Formula  Symmetry  System  Functional  Remark  Result  experimental value
Ca4SeTe3  P-4m2  -  rVV10  doubtful: it includes the strain energy of another functional's geometry  energy of formation -1.5 eV/atom  -
Sn3HfO6  P4/mmm, No. 123  at a pressure of 6 GPa  revTPSS  -  volume 13 Å³/atom  -
ordered InGa0.5Al0.5Se3  P-6m2, No. 187  -  LDA  -  lowest optical phonon at the zone centre (negative if imaginary) -124.8 cm⁻¹  -
MgGeNP  P3m1  -  MACE-MPA-0 (machine-learned potential)  without LO-TO splitting  top optical phonon 636 cm-1  -
AlScLa2O6  P4/mmm, No. 123  -  PBE  doubtful: it includes the strain energy of another functional's geometry  energy of formation -3.3 eV/atom  -
LiSbS2  P-3m1  -  PW91  -  hole mass (harmonic mean over directions) 0.678 m_e  -
Ge7Si5  R3  -  LDA  doubtful: the gap is so narrow that the bands may be inverted  mean electron mass 0.27 m_e  -
alpha-quartz GeO2  P3221, No. 154  +1.5% isotropic strain within the (11-20) plane  PBE0@PBE  -  theoretical band gap 5.8 eV  unstrained GeO2 (hexagonal, quartz type, P3121): band gap 6.6 eV
GaAl2P3  P3m1  -1.6% biaxial strain in the (0001) plane  LDA  -  lowest optical phonon at the zone centre (negative if imaginary) 80.06 cm⁻¹; mean electronic relative permittivity 9.018  -
Hf2In2O7  C2/m, No. 12  -  LDA  -  volume 14 Å³/atom  -
TiWTaN3  Cm, No. 8  uniaxially strained by +1% along [010], zero transverse strain  PBE  -  mean distance to the nearest neighbour 2.169 Å; shortest distance from Ta to its first shell of neighbours 2.174 Å; longest distance from Ta to its first shell of neighbours 2.225 Å  -
Ca4BaSi3  P4/mmm, No. 123  -  PBEsol  -  density of states within about 0.2 eV of the Fermi level 0.632 states/eV per atom  -
ZrNbSi2  Pmc21  -  MACE-MPA-0 (machine-learned potential)  -  bulk modulus 169 GPa  -
WTiO5  I4mm, No. 107  -  PBEsol  -  energy of formation -2.4 eV/atom  -
InSr2SbN4  C2/m, No. 12  +0.75% isotropic strain within the (001) plane  PET-OMat-S (machine-learned potential)  -  energy relative to the unstrained cell 1.098 meV/atom; mean in-plane stress, positive in tension 1.539 GPa  -
ordered Ba0.5Sr0.5In2Bi2  P-3m1, No. 164  -  PET-OMat-S (machine-learned potential)  -  lowest optical phonon at the zone centre (negative if imaginary) 18.27 cm⁻¹  -
Hf3GeO8  P-4m2, No. 115  at a pressure of 12 GPa  PET-OMat-S (machine-learned potential)  -  volume 10 Å³/atom  -
WTe2  -  atomically thin sheet, +0.75% in-plane biaxial strain  LDA  -  ionization energy 4.8 eV  -
ordered W0.5Mo0.5S2  R3m, No. 160  -  LAK  -  theoretical smallest direct gap 1.700 eV  W0.5Mo0.5S2 (alloy, P63/mmc): smallest direct gap 1.92 eV (80 K, reflectance)
BiInPI  -  atomically thin sheet  PBEsol  doubtful  electron affinity 4.4 eV  -
ordered Ge0.75Si0.25  R3m, No. 160  under biaxial strain of -3% in the (10-10) plane, other dimensions fixed  GFN1-xTB (tight binding)  without LO-TO splitting  top optical phonon 363 cm-1  -
PtCs2C2  P-3m1, No. 164  -0.75% isotropic strain within the (10-10) plane  r2SCAN  -  lattice constant c 5.174 Å; density 5.529 g/cm³; mean distance to the nearest neighbour 2.225 Å; shortest distance from C to its first shell of neighbours 1.266 Å; longest distance from C to its first shell of neighbours 1.266 Å; strain normal to the (10-10) plane 0.709 %  unstrained PtCs2C2 (P-3m1): a = 5.63, c = 5.229 Å (diffraction)
zinc-blende CdS  F-43m, No. 216  +1.5% isotropic strain within the (111) plane  PBEsol  -  volume 25 Å³/atom  unstrained CdS (F-43m): volume 24.81 Å³/atom (diffraction)
ordered Sb2Se2.5S0.5  -  atomically thin sheet, uniaxial strain of +1.6% in the sheet plane, transverse to the shortest primitive vector, no Poisson relaxation  PBEsol  -  mean distance to the nearest neighbour 2.608 Å; height between the outermost atoms 6.755 Å; shortest distance from Se to its first shell of neighbours 2.617 Å; longest distance from Se to its first shell of neighbours 3.165 Å  -